compound & space group & system & theory & remark & result & expt. \\
\hline
S1 Se1 W1 & R3m, rhombohedral & (2+2) SL & PBE+D3(BJ) & - & volume 18.6 Å³/atom & - \\
Al1 Ga1 In2 N4 & Pm, monoclinic & (2+2) SL & HSE06@PBE & - & calculated band gap 1.90 eV & - \\
4H-Ag & - & - & EAM (force field) & - & volume 17.2 Å³/atom & volume 18.04 Å³/atom (diffraction) \\
Cd1 Cl2 & - & isolated sheet & LDA & - & ionization potential 8.14 eV & - \\
Hf1 Se2 & - & isolated sheet, parallel-stacked bilayer, Se on top of Se & PBE+D3(BJ) & - & ionization potential 5.45 eV & - \\
Br6 Ce1 La1 & P-6, hexagonal & - & MACE-MPA-0 (machine-learned potential) & - & elastic constant C44 22.53 GPa; highest zone-centre vibration of the computed cell 154.0 cm⁻¹ & - \\
Ge1 Ni1 Pd1 Si1 & Pm, monoclinic & - & PBEsol & - & mean distance from Pd to its 10 nearest neighbours 2.651 Å & - \\
Co1 Ge2 Ni1 Pd2 Si2 & Pm, monoclinic & (2+2) SL & PBE & doubtful: the average over energy may be far from the value at the Fermi level itself, and can even change the other way & density of states within about 0.4 eV of the Fermi level 0.312 states/eV per atom & - \\